formula, space group, experiment, method, result
TiSi2-type RuAl₂, -, "band gap = 0.3 eV (polycrystal, 95% dense, Arrhenius fit of resistivity above 500 K)", HSE06 hybrid DFT, computed E_g^dir 1.71 eV; computed band-gap energy (incl. SOC) 0.58 eV
Fr2TlGaF6, Fm-3m, -, HSE06 hybrid DFT, computed VBM–CBM gap 6.19 eV
ordered Sr₀.₅Ca₀.₅AuZn, P-3m1, -, r2SCAN meta-GGA, formation enthalpy -0.63 eV per atom
intermetallic CaPdAl₃, Pnma, -, r2SCAN meta-GGA, Pd 4d orbital occupancy per atom 9.3; DOS-weighted average of E − E_F over occupied Pd 4d states -4.36 eV; Al 3p orbital occupancy per atom 2.4; DOS-weighted average of E − E_F over occupied Al 3p states -3.02 eV